{"compound": "AuCu6Ge", "space_group": "P-6m2", "method": "r2SCAN", "average volume per atom [A^3/atom]": 12.7}
{"compound": "calcite-type TiBO3", "space_group": "R-3c", "method": "r2SCAN", "average volume per atom [A^3/atom]": 9.4, "experiment": "volume 9.42 Å³/atom (diffraction)"}
{"compound": "GaInS3", "space_group": "Cmc2_1", "method": "r2SCAN+rVV10", "average volume per atom [A^3/atom]": 22.3}
{"compound": "Sr2ZnTeO6", "space_group": "P21/c", "method": "HSE06", "average volume per atom [A^3/atom]": 12.6}
{"compound": "Hg3Te2Se", "space_group": "Cc", "method": "r2SCAN+rVV10", "average volume per atom [A^3/atom]": 32.7}
{"compound": "LaC2IO6", "space_group": "C2/c", "method": "r2SCAN+rVV10", "average volume per atom [A^3/atom]": 14.9}
{"compound": "SnK2Te3", "space_group": "P-1", "method": "r2SCAN+rVV10", "average volume per atom [A^3/atom]": 37.7, "experiment": "SnK2Te3 (Cmce): volume 36.01 Å³/atom (170 K, diffraction)"}
{"compound": "Au3Y3Sb4", "space_group": "I-43d", "method": "r2SCAN", "average volume per atom [A^3/atom]": 24.3, "experiment": "volume 23.66 Å³/atom (diffraction)"}
{"compound": "AlFe8Li16B7O32", "space_group": "C2", "method": "HSE06", "average volume per atom [A^3/atom]": 9.6}
{"compound": "V5GaC2", "space_group": "Immm", "method": "r2SCAN", "average volume per atom [A^3/atom]": 11.3}
{"compound": "Cu6TmCa2Ge6", "space_group": "Fmmm", "method": "r2SCAN", "average volume per atom [A^3/atom]": 16.9}
{"compound": "1T'-TaTe2", "system": "no spin", "method": "r2SCAN+rVV10", "average volume per atom [A^3/atom]": 26.7, "experiment": "TaTe2 (C2/m): volume 26.32 Å³/atom (diffraction)"}